DFT results

CrVO4-type FeVO4 / PBE / net magnetic moment 0.83 μB/atom
Ti2IrPdSi4 (Pm, #6), (001)-plane biaxial strain: +3%, cell clamped out of plane / PBE / density of states within about 0.2 eV of the Fermi level 0.613 states/eV per atom / energy relative to the unstrained cell 23.93 meV/atom / mean in-plane stress, positive in tension 7.848 GPa
cubic Cs2AgSbCl6, uniaxially strained by -1% along [001] / PET-OMAD-S (machine-learned potential) / energy relative to the unstrained cell 0.336 meV/atom / uniaxial stress, positive in tension -0.370 GPa
PtZnSi2 (P-3m1, #164) / PBE / volume 17.2 Å³/atom
K4HgP2 (R-3m) / PBEsol / density 2.849 g/cm³ / mean distance to the nearest neighbour 2.891 Å / lattice constant a 5.608 Å / mean distance from the Hg site to its 2 nearest neighbours 2.389 Å; vs observed: a = 5.671 Å (single crystal, single-crystal X-ray diffraction)
antiperovskite Co3InN / PET-OMat-S (machine-learned potential) / formation energy -0.07 eV/atom
Ga2TeSe (P-3m1), +1.2% biaxial strain in the (0001) plane / PBEsol+D3(BJ) / volume 26.6 Å³/atom
Zn5Se2Te3 (I-4m2), +3% uniaxial strain along [001] / LDA / calculated band gap 0.94 eV